First-principles data

Crystal & Space group & Case & lab value & Theory & Remark & Result \\
\hline
Tl2CdCl4 & #139 & in the unit cell of Cs2CdCl4 & - & vdW-DF2 & - & calculated smallest direct gap 2.661 eV \\
ScAuGe & #186 & under 10 GPa & - & GGA-PBEsol & - & ħω_p (directional average) 1.849 eV; basal-plane Drude plasma energy ħω_p 2.017 eV; Drude plasma frequency for light polarized along c 1.455 eV; ρ0λ within the basal plane 55.18 10⁻¹⁶ Ω m² \\
cubic magnesium silicide & - & under uniaxial strain of +2% in the [111] direction & unstrained Mg2Si (Fm-3m): Debye temperature 578 K (from elastic constants, from measured elastic constants) & GGA-PBEsol & - & isotropic aggregate VS 4.774 km/s; Debye temperature from elastic wave velocities 563.8 K \\
breithauptite (nickel antimonide) & - & - & - & GGA-PBEsol & - & density of states N(E) averaged over approximately EF ± 0.2 eV 0.525 states/eV per atom; mean magnitude of the group velocity on the Fermi surface 6.480 10⁵ m/s; ħω_p (directional average) 6.314 eV; basal-plane Drude plasma energy ħω_p 6.479 eV; Drude plasma frequency for light polarized along c 5.970 eV; direction-averaged resistivity scaling figure of merit (ρ0λ) 9.728 10⁻¹⁶ Ω m² \\
2H-SiC & P63mc & -1% biaxial strain in the (10-10) plane & - & Tersoff (force field) & - & E_strain 3.709 meV/atom; average in-plane stress (σxx + σyy)/2 (tensile > 0) -5.994 GPa \\
rock-salt PbSe & Fm-3m & -2.4% biaxial strain in the (001) plane & - & GFN1-xTB (tight binding) & - & E_strain 28.83 meV/atom; average in-plane stress (σxx + σyy)/2 (tensile > 0) -7.862 GPa \\
TaTi3C4 & #221 & - & - & GGA-PBE & - & compression modulus 274 GPa \\
Al3N2P & #156 & in the unit cell of Ga3N2P & - & GGA-PBEsol & doubtful & ħω_p (directional average) 2.095 eV; basal-plane Drude plasma energy ħω_p 2.246 eV; Drude plasma frequency for light polarized along c 1.756 eV; ρ0λ along c 87.78 10⁻¹⁶ Ω m² \\
wurtzite beryllia & - & ε_biax = -1.5% in the (0001) plane & unstrained BeO (P63mc): band gap 10.6 eV & r²SCAN & - & calculated VBM–CBM gap 8.8 eV \\
lithium calcium germanate & #121 & ε_biax = +1.5% in the (001) plane & unstrained Li2CaGeO4 (I-42m): volume 10.89 Å³/atom (diffraction) & PBEsol+D3 & - & volume per atom 11 Å3/atom \\
ordered Ta0.75Nb0.25 & #225 & - & - & PET-OMAD-S (machine-learned potential) & - & Hill-averaged shear modulus GH 22.97 GPa; Young's modulus (Voigt–Reuss–Hill average) 65.93 GPa; highest Gamma-point phonon wavenumber of the calculated cell 183.1 cm-1; mixing enthalpy (reference states: Nb and Ta, both in space group Im-3m) 3.871 meV/atom; Poisson's ratio (Voigt–Reuss–Hill average) 0.435; polycrystalline P-wave velocity 3.650 km/s \\
MgTiB4 & #47 & - & - & GGA-PBEsol & - & mass per unit volume 3.616 g/cm³; ⟨dNN⟩ 1.963 Å; mean bond length at the Mg site for 12-fold coordination 2.420 Å; mean bond length at the Ti site for 12-fold coordination 2.402 Å \\